Calculated properties

compound & space group & system & method & result & experiment \\
\hline
SiGe & Fmmm & - & LMBJ & theoretical smallest valence-to-conduction band gap at the same k-point 0.764 eV & - \\
MoSSe & Cm, no. 8 & - & GW (G₀W₀@r2SCAN) & theoretical smallest valence-to-conduction band gap at the same k-point 2.052 eV & - \\
Pt2SSe & P-4m2 & -3% uniaxial strain along [110], other dimensions held & r2SCAN & theoretical smallest valence-to-conduction band gap at the same k-point 0.498 eV & - \\
magnesium selenide (MgSe) & P4$_{2}$/mnm, no. 136 & at a pressure of 3 GPa & r2SCAN0 & theoretical smallest valence-to-conduction band gap at the same k-point 4.873 eV & MgSe (zinc blende, F-43m) at ambient pressure: band gap = 4.05 eV (300 K) \\
ordered In$_{2}$S$_{2}$Te$_{0.5}$Se$_{0.5}$ & Imm2, no. 44 & - & HSE06 & theoretical smallest valence-to-conduction band gap at the same k-point 2.497 eV & - \\
PtSn$_{2}$S$_{3}$Se$_{3}$ & Cm, no. 8 & (001) plane strained biaxially by +2% & r2SCAN & theoretical smallest valence-to-conduction band gap at the same k-point 1.343 eV & - \\
ordered CsCuClI$_{0.5}$Br$_{0.5}$ & Amm2, no. 38 & uniaxially strained by +4.5% along [001], zero transverse strain & DD-RSH-CAM & theoretical smallest valence-to-conduction band gap at the same k-point 5.196 eV & - \\
Ba$_{4}$H$_{4}$IBr$_{3}$ & I4mm, no. 107 & - & DD-r2SCANH & theoretical smallest valence-to-conduction band gap at the same k-point 5.117 eV & - \\
scheelite-type calcium molybdate & I4$_{1}$/a, no. 88 & - & r2SCAN0 & theoretical smallest valence-to-conduction band gap at the same k-point 6.119 eV & band gap = 3.87 eV (powder, optical band gap) \\
AlBN$_{2}$ & Pmn2$_{1}$, no. 31 & (001) plane strained biaxially by -0.5% & r2SCAN & theoretical smallest valence-to-conduction band gap at the same k-point 5.252 eV & - \\
Cs$_{3}$As$_{2}$Cl$_{9}$ & P$\bar{3}$m1, no. 164 & - & LDA & theoretical smallest valence-to-conduction band gap at the same k-point 2.093 eV & - \\
PdLi$_{2}$H$_{4}$ & I4/mmm, no. 139 & - & HSE12s & theoretical smallest valence-to-conduction band gap at the same k-point 3.508 eV & - \\
La$_{3}$Na$_{3}$S$_{3}$Te$_{2}$Se & Cm, no. 8 & - & PBEsol & theoretical smallest valence-to-conduction band gap at the same k-point 2.116 eV & - \\
barium stannate (BaSnO$_{3}$) & R$\bar{3}$c, no. 167 & at the lattice parameters of PbSnO$_{3}$ & LDA & theoretical smallest valence-to-conduction band gap at the same k-point 1.416 eV & unstrained BaSnO3 (Pm-3m): smallest direct gap = 3.5 eV (single crystal, onset of direct absorption, approximate, ellipsometry) \\
SrAl2C2 & P-3m1 & +2.4% biaxial strain in the (0001) plane, other dimensions held & WC & theoretical smallest valence-to-conduction band gap at the same k-point 1.354 eV & - \\
Sr$_{2}$Sb$_{2}$O$_{2}$S$_{3}$ & C2/m, no. 12 & ε$_{biax}$ = +2.4% in the (001) plane, all other strains zero & GW (G₀W₀@r2SCAN) & theoretical smallest valence-to-conduction band gap at the same k-point 2.032 eV & unstrained Sr2Sb2O2S3 (P21/c): band gap = 2.44 eV (powder, diffuse reflectance) \\
SnI2 & P3m1 & - & r2SCAN+rVV10 & theoretical smallest valence-to-conduction band gap at the same k-point 1.973 eV & SnI2 (layered 2H-PbI2 type (1T) monolayer, P-3m1): band gap = 2.9 eV (monolayer, film, scanning tunnelling spectroscopy) \\
BaRbSb & P6$_{3}$/mmc, no. 194 & - & HSEsol & theoretical smallest valence-to-conduction band gap at the same k-point 1.079 eV; hole eff. mass (directional harmonic avg.) 0.180 mₑ & - \\
CaZn3Te4 & P-4m2 & - & GW (G₀W₀@r2SCAN) & theoretical smallest valence-to-conduction band gap at the same k-point 2.403 eV & - \\
scheelite-type lutetium orthovanadate & I4$_{1}$/a, no. 88 & (110) plane strained biaxially by -1.2% & HSE06 & theoretical smallest valence-to-conduction band gap at the same k-point 4.105 eV & unstrained LuVO4 (I41/amd): band gap = 3.8 eV (single crystal) \\
ordered Hf$_{0.5}$Zr$_{0.5}$SSe & Cm, no. 8 & +2% [010] uniaxial strain & HSE06+D3 & theoretical smallest valence-to-conduction band gap at the same k-point 1.460 eV; strain energy per atom 3.493 meV/atom; uniaxial stress σ (positive in tension) 2.339 GPa & - \\
lithium hexafluorotantalate (LiTaF$_{6}$) & C2/m, no. 12 & - & DD-PBE0+SOC & theoretical smallest valence-to-conduction band gap at the same k-point 12.06 eV & - \\
iridarsenite (iridium diarsenide) & P2$_{1}$/c, no. 14 & - & evGW0@r2SCAN & theoretical smallest valence-to-conduction band gap at the same k-point 1.738 eV & - \\
MgTiRhAl & F-43m & on the lattice of MgTiRhGa & WC & theoretical smallest valence-to-conduction band gap at the same k-point 1.345 eV & - \\
wurtzite AlN & P63mc & +2% uniaxial strain along [0001] & HSE06 & theoretical smallest valence-to-conduction band gap at the same k-point 5.599 eV & unstrained AlN (adamantine, P63mc): band gap = 6.2 eV (300 K) \\
8H-zinc sulfide & - & - & evGW@r2SCAN & theoretical smallest valence-to-conduction band gap at the same k-point 3.949 eV & band gap = 3.83 eV (8H) \\
SrZnO2 & R-3m & - & HSE06 & theoretical smallest valence-to-conduction band gap at the same k-point 4.464 eV & SrZnO2 (Pnma): band gap = 3.95 eV (nanostructure, optical absorption edge) \\
SnPb$_{3}$S$_{4}$ & Amm2, no. 38 & (001) plane strained biaxially by +0.8% & optB86b-vdW & theoretical smallest valence-to-conduction band gap at the same k-point 0.905 eV & - \\
HgPbSeTe & P3m1, no. 156 & - & r2SCANh & theoretical smallest valence-to-conduction band gap at the same k-point 0.424 eV & - \\
BiSb$_{3}$SeTe$_{5}$ & Pm, no. 6 & - & HSE06+D3(BJ) & theoretical smallest valence-to-conduction band gap at the same k-point 0.155 eV & - \\
SbN$_{9}$ & R$\bar{3}$, no. 148 & at a pressure of 2 GPa & ωB97X & theoretical smallest valence-to-conduction band gap at the same k-point 7.816 eV & - \\
AlB$_{2}$PAs$_{2}$ & Imm2, no. 44 & at a pressure of 5 GPa & TASK & theoretical smallest valence-to-conduction band gap at the same k-point 1.944 eV & - \\